PBEsol predicts that Sc3AlInN5 (P2/m) (remark: doubtful) has an electron effective mass of 0.49 mₑ.
rev-vdW-DF2 gives the tungsten titanium carbide WTi3C4 (C2/m) a calculated band gap of 0.00 eV.
Measurements on SrSnO3 (Pnma) find a volume of 13.07 Å³/atom (diffraction). PBE+D3(BJ) gives cubic perovskite SrSnO3 a V/N of 13.9 Å³ per atom.
In the lab, W (Im-3m) shows a = 3.158 Å (bcc, 293 K). r²SCAN predicts that bcc W has a lattice parameter a of 3.173 Å.
PBEsol predicts that a neutral Te-on-Se antisite (site 2 of 3) in a sheet of InSb3Se3Te3 (20-atom cell, from the pure elements) has a formation energy of 0.20 eV.
PBE gives the intermetallic CoAg(11-20) surface (P-6m2) (8.1 Å thick) a work function φ of 4.21 eV.
r²SCAN predicts that the lanthanum lutetium rhodium boride LaLuRh6B4 (P6/mmm) has a calculated band gap of 0.00 eV.
PBEsol predicts that intermetallic PbSn (Cm) has a calculated band gap of 0.00 eV.
LAK predicts that a Cd-for-Al substitution (next to 1 As and 3 P) in GaAl3P2As2 (P1) (1/12 substitution) (remark: doubtful: the cell isn't fully relaxed) has a calculated largest energy gap near the Fermi level of 2.181 eV and a calculated HOMO-LUMO energy gap ΔE_HL of 0.000 eV.
EAM (force field) predicts that intermetallic CoAl2 (I4/mmm) (remark: doubtful: it relaxed to a cell whose proportions differ from the given one's by over 8%; without LO-TO splitting) has a maximum zone-center phonon frequency (no LO-TO splitting) of 285 1/cm.
r2SCAN+D3(BJ) gives Hf3Zr2S9Se (Cm) (remark: doubtful) an electron effective mass of 0.68 mₑ.
HSE06 predicts that the hafnium titanium oxide HfTiO4 (P2/c) has a calculated smallest valence-to-conduction band gap at the same k-point of 4.401 eV.
As measured, WS2 (R3m) has an ionisation energy of 5.74 eV (film, 1 layer). rev-vdW-DF2 gives a sheet of WS2 (P63/mmc) (2 layers) an ionization energy of 5.39 eV.
PBEsol gives a C-for-N substitution (site 2 of 2) in tantalum niobium nitride TaNbN (P31m) (1/9 substitution) an electronic DOS in a window of about ±0.4 eV centered on the Fermi energy of 0.366 states/eV per atom.
PBEsol gives a neutral Te-on-In antisite (next to 1 In, 2 Se and 1 Te) in In2Ga2S2TeSe (P31m) (periodic cell with 24 atoms) (remark: doubtful) a total spin moment m_s of the cell of 0.001 Bohr magnetons and a largest atomic spin magnetic moment of 0.000 Bohr magnetons.
r²SCAN gives the δ1-MoN(11-20) surface (8.6 Å thick) (remark: doubtful: it includes the strain energy of another functional's geometry) a surface energy σ of 2.05 J m⁻².
PBE gives a neutral vacant Al site in Hf4Al2CN (P-3m1) (periodic cell with 32 atoms) an average nearest-neighbor outward relaxation at the defect site of -0.010 Å and a maximum host-atom displacement of 0.054 Å.
rev-vdW-DF2 predicts that a 2D form of Mo2S3Se (P2_1/m) (3-layer) has a mean NN distance of 2.428 Å, a thickness between the outermost atoms of 15.89 Å and an average layer spacing d_avg of 6.299 Å.
When NbSe2 (P63/mmc) is measured, the work function is 5.9 eV. r2SCAN+rVV10 gives a 2D form of niobium selenide NbSe2 (P6_3/mmc) (1L) a work function φ of 5.74 eV.
In experiments on NaYbS2 (R-3m), the volume is 21.68 Å³/atom (293 K, diffraction). r²SCAN gives the sodium ytterbium sulfide NaYbS2 (R-3m) a V/N of 21.6 Å³ per atom.
PBE+D3(BJ) gives a sheet of CdSnGe2Te2 (R3m) (2 layers) an energy of cleavage of 0.66 J m⁻².
r²SCAN gives the intermetallic MoRu(11-20) surface (P-6m2) (8.2 Å thick) a work function φ of 4.15 eV.
PBE gives the (010) facet of magnesium cadmium oxide MgCd3O4 (Amm2) (13.0 Å thick) a calculated band gap of 0.56 eV.
PBEsol gives the indium gallium aluminum oxide InGaAl2O6 (Cm) a V/N of 11.0 Å³ per atom.
r²SCAN gives a neutral C vacancy (site 1 of 3) in WMo4C5 (Amm2) (30-atom cell, from the pure elements) (remark: doubtful: it includes the strain energy of another functional's geometry) a formation energy of 2.42 eV.
In the lab, SiO2 (P3121) shows a band gap of 9.0 eV (quartz, approximate). RPBE+D3 gives low quartz (SiO2) a calculated band gap of 6.07 eV.
As measured, In (I4/mmm) has a mean surface energy of 0.63 J/m² (generally measured just below the melting point). PBE gives the bcc In(111) surface (20.4 Å thick) (remark: doubtful: it includes the strain energy of another functional's geometry) a surface energy σ of 0.31 J m⁻².
In experiments on CdTe (F-43m), the volume is 34.01 Å³/atom (diffraction). PET-OMat-S (machine-learned potential) gives cinnabar CdTe (P3_121) a V/N of 32.3 Å³ per atom.
PBE gives the (010) surface of Al4As3Sb (Cm) (4.1 Å film) a surface energy σ of 0.51 J m⁻².
r²SCAN gives a Cd-for-In substitution (site 6 of 6) in In3As2Sb (P1) (1/12 substitution) a lattice parameter a of 4.401 Å, a lattice constant b of 7.653 Å, a lattice parameter c of 11.73 Å, an average distance from the dopant site to its 4 nearest neighbors of 2.677 Å and a relative variation of the volume per atom of -0.591 %.
PBE0@PBE gives the (110) facet of zinc cadmium telluride ZnCdTe2 (I-42d) (6.7 Å thick) a calculated smallest valence-to-conduction band gap at the same k-point of 3.114 eV.
PBEsol gives the (100) facet of zirconium copper silicide ZrCuSi2 (P4/nmm) (5.5 Å thick) a surface energy σ of 2.14 J m⁻².